Calculations on Bi2AuAgBa2 (P-3m1) (2/2 SL) with optB88-vdW yield a computed band gap of 0.00 eV. Calculations on a two-dimensional crystal of Bi2Te2Se (180°-twisted bilayer, Te-on-Te stacking) with DFT-HSE06 yield a computed band gap of 1.10 eV. Calculations on thorium nitride bromide (P4/nmm) with DFT (LDA) yield a computed band gap of 2.53 eV. Measurements on AlAs (F-43m) find a band gap of 2.16 eV (cubic, indirect). With GW (G0W0 from PBE), we obtain for zinc-blende aluminium arsenide a computed band gap of 2.09 eV. With r2SCAN+D4, we obtain for BiAlGaSb (P3m1) (4/4 SL) a computed band gap of 0.00 eV. Calculations on SnHfGeSiO8 (P2) (2/2 SL) with PBE0@PBE yield a computed band gap of 5.01 eV. Calculations on a two-dimensional crystal of SnSeTe (bilayer, parallel stacking, Te over Sn) with revPBE+D3(BJ) yield a computed band gap of 0.00 eV. Experimentally, ZrS2 (P-3m1) has a band gap of 1.82 eV. With GW (G0W0 from PBE), we obtain for zirconium disulphide (P-3m1) (remark: doubtful: the step to a band edge, which was taken from another method's bands, may not hold here) a computed band gap of 1.51 eV. Calculations on Sn4SSeTe2 (Pm) with rev-vdW-DF2 yield a computed band gap of 0.34 eV. Calculations on a two-dimensional crystal of GaInS2 (bilayer, parallel stacking, S over S) with DFT-r2SCAN yield a computed band gap of 1.99 eV. Calculations on Nb2SSeTe2 (P3m1) with DFT (LDA) yield a computed band gap of 0.00 eV. Measurements on TiO2 (P42/mnm) find a band gap of 3.0 eV (rutile). Calculations on rutile TiO2 (P42/mnm) with DFT-HSE06 yield a computed band gap of 3.25 eV. With r2SCAN+rVV10, we obtain for a two-dimensional crystal of moly disulfide (bilayer, parallel stacking, S over S) a computed band gap of 1.67 eV. Calculations on Ta4NbVN6 (P-6) (1 + 1 superlattice) with DFT-r2SCAN yield a computed band gap of 0.00 eV. With PBE0+D3(BJ)-ATM, we obtain for a two-dimensional crystal of GaInTe2 (bilayer, parallel stacking, Te over Ga) a computed band gap of 2.01 eV. With HSE06@PBE, we obtain for a two-dimensional crystal of dithallium oxide (180°-twisted bilayer, Tl-on-Tl stacking) a computed band gap of 1.11 eV. Measurements on GaP0.5As0.5 (alloy, F-43m) find a band gap of 2.05 eV. Calculations on CuAu-ordered Ga2AsP (P-4m2) (1 + 1 superlattice) with DFT (LDA) yield a computed band gap of 1.05 eV. Calculations on a sheet of ZrCl (two layers, turned 180°, Cl over Zr) with DFT (LDA) yield a computed band gap of 0.00 eV. Calculations on Sn2Ge2TeSSe2 (Pm) (1/1 SL) with DFT (LDA) yield a computed band gap of 0.48 eV. Calculations on a two-dimensional crystal of gallium monosulfide (bilayer, parallel stacking, S over S) with PBE+D3(BJ) yield a computed band gap of 2.24 eV. Calculations on TaTiNb2Re4 (P2/m) (1 + 1 superlattice) with DFT (LDA) yield a computed band gap of 0.00 eV. With PBE+D3, we obtain for GaIn2N3 (P3m1) a computed band gap of 0.00 eV. Calculations on PbHgCs2F6 (P4/mmm) (2/2 SL) with r2SCAN+rVV10 yield a computed band gap of 0.17 eV. Experimentally, ZrN (Fm-3m) has a band gap of 0 eV (a metal, no gap). Calculations on rock-salt zirconium(III) nitride with DFT-PBEsol yield a computed band gap of 0.00 eV.